Computed values

formula & space group & case & measured & functional & volume [Å³ per atom] \\
\hline
Al$_6$Rh$_2$IrCo$_2$Ru & #42 & - & - & MACE-MPA-0 (machine-learned potential) & 13.0 \\
HgCu$_2$GeSeS$_2$Te & #8 & - & - & PET-OMAD-S (machine-learned potential) & 22.2 \\
SnCd$_2$Se$_3$S & #8 & +1.2% uniaxial deformation along [001] & - & r²SCAN & 29.3 \\
Ba$_4$CuAuSb$_2$ (barium copper gold antimonide) & #123 & - & - & rSCAN & 35.2 \\
Y$_3$NbO$_7$ (yttrium niobium oxide) & #63 & - & - & PET-OMAD-S (machine-learned potential) & 12.8 \\
LiZrRhSi & F-43m & - & - & DFT-LDA & 14.1 \\
Nb$_6$AlGaC$_2$ (niobium aluminum gallium carbide) & #38 & under biaxial strain of +3% in the (010) plane & - & r²SCAN & 15.4 \\
MnCo2Pb & Fm-3m & -1.5% uniaxial strain along [001] & - & GGA-PBEsol & 13.5 \\
C$_6$F$_{15}$P & #148 & pressurized to 1.5 GPa & C6F15P (R-3) at ambient pressure: volume = 12.85 Å³/atom (100 K, diffraction) & r2SCAN+D3(BJ) & 11.3 \\
Np-Co compound NpCo$_2$ & #227 & under biaxial strain of +0.75% in the (001) plane & unstrained NpCo2 (Fd-3m): volume = 14.56 Å³/atom (diffraction) & MACE-MPA-0 (machine-learned potential) & 14.5 \\
Ni-Pt compound Ni$_7$Pt$_2$ & #162 & - & - & GAM & 12.3 \\
WPd7 & I4/mmm & at 4.5 GPa & - & EAM (force field) & 14.9 \\
simple cubic Sn & - & - & Sn (I41/amd): volume = 27.06 Å³/atom (298 K, diffraction) & GFN1-xTB (tight binding) & 24.4 \\
Mg$_4$HgSSe$_4$ & #160 & - & - & PET-MAD-S 1.6 (machine-learned potential) & 26.3 \\
Cu-Ag-In compound Cu$_3$Ag$_3$In$_2$ & #166 & under biaxial strain of +1.5% in the (10$\bar{1}$0) plane & - & GGA-PBEsol & 15.9 \\
CoNiAgSb4 & C2/m & -1% biaxial strain in the (010) plane & - & GGA-PBEsol & 19.9 \\
SnZnCu$_2$Se$_2$Te$_2$ & #5 & - & - & GGA-PBEsol & 25.3 \\
La-Cd-Sn compound La$_5$Cd$_2$Sn & #140 & under biaxial strain of -2.4% in the (001) plane & - & GGA-PBEsol & 29.8 \\
Y-Co-Sn compound Y$_4$Co$_2$Sn$_5$ & #12 & under biaxial strain of -0.5% in the (010) plane & - & SevenNet-0 (machine-learned potential) & 23.6 \\
KScRu$_2$O$_6$ (potassium scandium ruthenium oxide) & #123 & pressurized to 12 GPa & - & r2SCAN+rVV10 & 10.8 \\
ZrRhPdPt & Pmmm & - & - & GGA-PBEsol & 15.4 \\
MoNbSi$_2$C$_4$ & #156 & - & - & MACE-MPA-0 (machine-learned potential) & 12.2 \\
Mg$_2$CuGaSe$_4$ (magnesium copper gallium selenide) & #39 & - & - & GGA-PBEsol & 23.7 \\
MgCN$_2$ & #166 & under biaxial strain of -0.5% in the (11$\bar{2}$0) plane & - & GGA-PBEsol & 10.8 \\